fcc Fe (Fm-3m), Ge substituting for Fe, 1 in 27 by r2SCAN+rVV10 -> N(E) within ~0.4 eV of E_F 0.811 states/eV per atom, spin polarization near the Fermi level -67.62 %, maximum local spin moment 2.893 μ_B
LaIr2Al3 (P6/mmm), neutral point defect Al_{Ir}, 36-atom simulation cell by hybrid DFT (HSE06) -> N(E) within ~0.4 eV of E_F 0.430 states/eV per atom
Sr3Au2Ga4 (C2/m), (110) surface, 8.3-Å-thick slab by DFT (r2SCAN) -> N(E) within ~0.2 eV of E_F 0.582 states/eV per atom
CdHgTe2 (Pnma), (001) surface, 18.0-Å-thick slab by hybrid DFT (HSE06) -> computed VBM–CBM gap 1.52 eV
Nb2Sn3S6Se4 (Cm), ultrathin sheet, 1 ML by r2SCAN+D3(BJ) -> ΔE_f -0.65 eV/atom
V5Mo3 (P4/mmm), (110) surface, 10.7 Å film by DFT (r2SCAN) -> E_vac − E_F 4.72 eV
Pt3Se4Te2, point defect Bi_{Pt} (next to 3 Se and 3 Te) in a sheet, 1 in every 9 substituted by TM -> total spin magnetic moment of the cell 1 μ_B, maximum local spin moment 0.094 μ_B
CdSn7O8 (Pmm2), ultrathin sheet, N = 2 layers by DFT-LDA -> cleaving energy 0.63 J m-2
TaNbAgS4 (P3m1), ultrathin sheet, 1 ML by rVV10 -> cleaving energy 0.48 J m-2
Ca4Ir (I41/amd), Ni substituting for Ir, 1 in 6 by DFT (r2SCAN) -> energy of substitution 1.36 eV
CaPtPdGa2 (P4/nmm), neutral point defect Ga_{Pd}, 30-atom supercell, referenced to the pure elements by AM05 (remark: doubtful: it includes the strain energy of another functional's geometry) -> E_form 0.83 eV
BaSn2Te3 (C2/c), (001) surface, 8.7-Å-thick slab by hybrid DFT (HSE06) -> ionization potential (IP) 4.78 eV
PdNiF6 (R-3), (11-20) surface, 7.4-Å-thick slab by DFT (r2SCAN) -> maximum local spin moment 1.702 μ_B
InGa3PSb3 (R3m), Sn substituting for Ga, 1 in 12 by DFT (PBEsol) -> energy of substitution 0.78 eV
AgCuF3 (Pnma), (001) surface, 5.5 Å film by AM05 (remark: doubtful) -> magnetic moment per atom 0.00 Bohr magnetons per atom
AgCuAl4 (P3m1), (11-20) surface, 7.1-Å-thick slab by DFT (PBEsol) -> E_vac − E_F 4.17 eV
Sc2CrC2 (C2/m), point defect Nb_{Sc} (4-fold site), 1 in every 12 substituted by DFT (r2SCAN) -> energy of substitution 0.00 eV
ditantalum silicide (I4/mcm), (100) surface, 15.3-Å-thick slab by TM -> N(E) within ~0.2 eV of E_F 0.728 states/eV per atom
NbPtGe (P-6m2), (11-20) surface, 12.9 Å film by hybrid DFT (HSE06) -> computed VBM–CBM gap 0.00 eV; vs expt.: bulk NbPtGe (Pnma): band gap = 0 eV (metallic, no gap)
SrIrPdGa2 (P4/nmm) by PET-OMat-S (machine-learned potential) -> modulus of rigidity (Hill average) 16.27 GPa, Young's modulus (Voigt–Reuss–Hill average) 46.13 GPa, C11 128.9 GPa, C12 59.20 GPa, C13 85.94 GPa, C33 124.3 GPa
1T-vanadium diselenide (P-3m1), point defect La_{V}, 1 in every 9 substituted by rVV10 -> N(E) within ~0.4 eV of E_F 0.685 states/eV per atom, spin polarization near the Fermi level 51.96 %, total spin magnetic moment of the cell 7.468 μ_B, maximum local spin moment 1.300 μ_B
LaNiIn (P31m), point defect Cd_{In}, 1 in every 9 substituted by DFT-LDA -> N(E) within ~0.4 eV of E_F 0.734 states/eV per atom
V6RhCo (Pm-3) by DFT (PBEsol) -> N(E) within ~0.4 eV of E_F 0.995 states/eV per atom
V2Ru3Ge2 (R3m), (11-20) surface, 6.2-Å-thick slab by DFT (r2SCAN) -> E_vac − E_F 4.56 eV
CaAuAs (P63mc), neutral point defect As_{Au}, 24-atom supercell, referenced to the pure elements by PET-OMAD-S (machine-learned potential) -> E_form 1.29 eV
CsScHgF6 (P312), neutral Kr interstitial, 27-atom cell by DFT (r2SCAN) -> maximum displacement of a host atom from its unrelaxed position 4.450 Å
SiGeS2 (C2) by rev-vdW-DF2 -> mixing energy relative to SiS and GeS in the Imma structure 14.61 meV/atom
MgAg2TiS4 (I-4) by AM05 -> ΔE_f -0.77 eV/atom
LiZn2GaO4 (I-42m), neutral point defect V_{Zn}, 32-atom simulation cell by DFT (r2SCAN) -> computed max. energy gap near E_F 2.003 eV, computed energy gap between occupied and unoccupied states 0.280 eV
FeNiZn2 (P4/mmm) by hybrid DFT (HSE06) -> N(E) within ~0.2 eV of E_F 0.339 states/eV per atom, spin polarization near the Fermi level -29.60 %, maximum local spin moment 3.099 μ_B
Mo3VS7Te (Pm), Sb substituting for S (site 7 of 7), 1 in 14 by optB88-vdW -> N(E) within ~0.4 eV of E_F 0.362 states/eV per atom
Sr2ZnGeN (P21/m), (010) surface, 7.5-Å-thick slab by HISS -> ionization potential (IP) 2.74 eV